Calculated properties

TiSc3O6 (Ia-3) | r2SCAN, Reuss's bound at 300 K | Reuss bulk modulus at 300 K by r2SCAN: 179.9 GPa
K2EuWO8P (Ibca) | r2SCAN, Reuss's bound at 300 K | Reuss bulk modulus at 300 K by r2SCAN: 48.7 GPa
tetragonal strontium molybdate | r2SCAN, Reuss's bound at 300 K | Reuss bulk modulus at 300 K by r2SCAN: 68.6 GPa [experiment: bulk modulus 73 GPa]
iron phosphate-II | r2SCAN, Reuss's bound at 300 K | Reuss bulk modulus at 300 K by r2SCAN: 96.2 GPa [experiment: bulk modulus 104 GPa (high-pressure neutron powder diffraction)]
Al2GaP3 (Cc) | r2SCAN, Reuss's bound at 300 K | Reuss bulk modulus at 300 K by r2SCAN: 87.7 GPa
InTi2N MAX phase | r2SCAN+rVV10, Reuss's bound at 300 K | Reuss bulk modulus at 300 K by r2SCAN: 146.8 GPa
Ti4MgN5 (Immm) | r2SCAN+rVV10, Reuss's bound at 300 K | Reuss bulk modulus at 300 K by r2SCAN: 260.2 GPa
Y2SbSe (Pmmn) | r2SCAN+rVV10, Reuss's bound at 300 K | Reuss bulk modulus at 300 K by r2SCAN: 70.6 GPa
Ta4Mo3Rh (Pmmm) | r2SCAN, Reuss's bound at 300 K | Reuss bulk modulus at 300 K by r2SCAN: 239.5 GPa
Pd4Nb5P4 (I4/m) | r2SCAN, Reuss's bound at 300 K | Reuss bulk modulus at 300 K by r2SCAN: 190.7 GPa
V2TiC2 (Immm) | r2SCAN, Reuss's bound at 300 K | Reuss bulk modulus at 300 K by r2SCAN: 199.8 GPa
MoGe2 (Pnma) | r2SCAN, Reuss's bound at 300 K | Reuss bulk modulus at 300 K by r2SCAN: 165.5 GPa
Ni4CuLa5Sr5O20 (P1) | r2SCAN, Reuss's bound at 300 K | Reuss bulk modulus at 300 K by r2SCAN: 141.5 GPa
Sc5Ge3 (P6_3/mcm) | r2SCAN, Reuss's bound at 300 K | Reuss bulk modulus at 300 K by r2SCAN: 85.3 GPa
CaFe2O4-type strontium yttrium oxide | r2SCAN, Reuss's bound at 300 K | Reuss bulk modulus at 300 K by r2SCAN: 115.4 GPa